Calculated properties

NaCl-type thulium monophosphide was studied in MACE-MPA-0 (machine-learned potential) (remark: not the ground state; without LO-TO splitting), where its highest Γ-point phonon frequency equals 234 cm^-1.
monoclinic ZrNbNi2 in Pm was studied in PET-OMat-S (machine-learned potential) (remark: without LO-TO splitting), where its highest Γ-point phonon frequency equals 238 cm^-1.
Within PW91, 2H-Si0.5Ge0.5 (ε_[1-100] = +2%, uniaxial) (remark: without LO-TO splitting) is found to have a highest Γ-point phonon frequency of 394 cm^-1. When Si0.5Ge0.5 (diamond-type random alloy, Fd-3m) is measured, the highest zone-centre phonon is 490 cm⁻¹ (film, 300 K, Raman scattering).
Within GGA-PBE, K2PtC2 in P-3m1 (+5.4% shear strain between [11-20] and [1-100]) (remark: without LO-TO splitting) is found to have a highest Γ-point phonon frequency of 1782 cm^-1. In the lab, unstrained K2PtC2 (P-3m1) shows a highest zone-centre phonon of 1840 cm⁻¹ (powder, Raman).
tetragonal Cs3BrI2 in P4/mmm (+1% isotropic strain within the (001) plane) was studied in GGA-PBEsol (remark: without LO-TO splitting), where its highest Γ-point phonon frequency equals 86 cm^-1.
Within PBE+D3, hexagonal cadmium(II) telluride in P6_3mc (remark: without LO-TO splitting) is found to have a highest Γ-point phonon frequency of 157 cm^-1. In the lab, CdTe (F-43m) shows a highest zone-centre phonon of 141 cm⁻¹ (Raman scattering).
rhombohedral CdCl2 (cadmium dichloride) in R-3m (+0.75% isotropic strain within the (0001) plane) was studied in r²SCAN+D3(BJ) (remark: without LO-TO splitting), where its highest Γ-point phonon frequency equals 232 cm^-1.
tetragonal CuZrMoO6 in P4_2nm was studied in SevenNet-0+D3(BJ) (machine-learned potential) (remark: without LO-TO splitting), where its highest Γ-point phonon frequency equals 762 cm^-1.
monoclinic AlSe (aluminium monoselenide) in C2/m was studied in PET-MAD-S 1.6+D3(BJ) (machine-learned potential) (remark: without LO-TO splitting), where its highest Γ-point phonon frequency equals 452 cm^-1.
tetragonal ordered ZnS0.5Se0.5 in P-4m2 was studied in PET-OMAD-S (machine-learned potential) (remark: without LO-TO splitting), where its highest Γ-point phonon frequency equals 284 cm^-1.
Within DFT-LDA, cubic Hg3P2 (mercuric phosphide) in Pn-3m (remark: without LO-TO splitting) is found to have a highest Γ-point phonon frequency of 231 cm^-1.
Within SevenNet-l3i5 (machine-learned potential), tetragonal Ba2YAg3O6 in P4/mmm (remark: without LO-TO splitting) is found to have a highest Γ-point phonon frequency of 660 cm^-1.
trigonal ordered Ga0.25Al0.75N in P3m1 (ε_[0001] = -0.8%, uniaxial) was studied in DFT-LDA (remark: without LO-TO splitting), where its highest Γ-point phonon frequency equals 829 cm^-1.
An isolated sheet of SnSb2Te4 (-0.8% in-plane biaxial strain) was studied in PET-OMat-S (machine-learned potential) (remark: without LO-TO splitting), where its highest Γ-point phonon frequency equals 165 cm^-1.
zinc blende indium monophosphide in F-43m (+1% isotropic strain within the (001) plane) was studied in DFT-LDA (remark: without LO-TO splitting), where its highest Γ-point phonon frequency equals 304 cm^-1. As measured, unstrained InP (zinc blende, F-43m) has a highest zone-centre phonon of 305 cm⁻¹ (single crystal, 300 K, Raman scattering).
An isolated sheet of WSSe (+2% in-plane biaxial strain) was studied in Stillinger-Weber (force field) (remark: without LO-TO splitting), where its highest Γ-point phonon frequency equals 483 cm^-1.
tetragonal In2NSb in P-4m2 was studied in GGA-PBE (remark: without LO-TO splitting), where its highest Γ-point phonon frequency equals 375 cm^-1.
Within GGA-PBE, In4NP2Sb in P-4m2 (remark: without LO-TO splitting) is found to have a highest Γ-point phonon frequency of 359 cm^-1.
Within PBE+D3, Sb2Te3 in R-3m (at 2 GPa) (remark: without LO-TO splitting) is found to have a highest Γ-point phonon frequency of 165 cm^-1. When Sb2Te3 (rhombohedral layered tetradymite type, R-3m) at ambient pressure is measured, the highest zone-centre phonon is 165.3 cm⁻¹ (single crystal, 300 K, Raman spectroscopy).
Within PW91, ScInN2 in P4/mmm (-3% uniaxial strain along [110]) (remark: without LO-TO splitting) is found to have a highest Γ-point phonon frequency of 498 cm^-1.
ZnGeN2 in P3m1 (+1.6% uniaxial strain along [11-20]) was studied in PET-OMAD-S (machine-learned potential) (remark: without LO-TO splitting), where its highest Γ-point phonon frequency equals 755 cm^-1. Experimentally, unstrained ZnGeN2 (Pna21) has a highest zone-centre phonon of 785.9 cm⁻¹ (single crystal, polarized micro-Raman).
Within SevenNet-0+D3(BJ) (machine-learned potential), tetragonal CdSn2ZnO4 in P4mm (remark: without LO-TO splitting) is found to have a highest Γ-point phonon frequency of 522 cm^-1.
trigonal FeIr3Ni2 in P3m1 was studied in PET-OMat-S (machine-learned potential) (remark: without LO-TO splitting), where its highest Γ-point phonon frequency equals 304 cm^-1.
Within r²SCAN, orthorhombic NiSi (nickel monosilicide) in Pmmn (P = 12 GPa) (remark: without LO-TO splitting) is found to have a highest Γ-point phonon frequency of 454 cm^-1. In experiments on NiSi (Pnma), the highest zone-centre phonon is 398 cm⁻¹ (film, Raman scattering at room temperature).